At the r2SCAN+rVV10 level, the titanium ruthenium sulfide TiRuS3 in P21/c shows a V/N of 17 Å^3/atom.
According to DFT-r2SCAN, the osmium iridium boride Os3IrB4 in P-6m2 (spin-unpolarized) has a modulus of rigidity (G) of 193 GPa and a Young's modulus of elasticity of 491 GPa.
At the r2SCANh level, In2Se3 in Cc shows a computed smallest direct gap of 1.61 eV, a computed band gap including spin-orbit coupling of 1.57 eV, a mass density of 5.17 g/cc and a signed distance to the hull of all other phases (positive above) of -20 meV/atom. In experiments on In2Se3 (alpha (3R), rhombohedral layered, R3m), the band gap is 1.25 eV (300 K, scanning tunnelling spectroscopy). In experiments on In2Se3 (phase not stated), the smallest direct gap is 1.42 eV (direct). In experiments on In2Se3 (α), the density is 5.77 g/cm³ (X-ray density).
At the DFT-r2SCAN level, Zr4Mo3Mn5 in P-6m2 shows a mass density of 7.44 g/cc, a signed distance to the hull of all other phases (positive above) of 13 meV/atom, a cohesive energy of 4.79 eV atom⁻¹ and a D(EF) of 0.87 per eV per atom.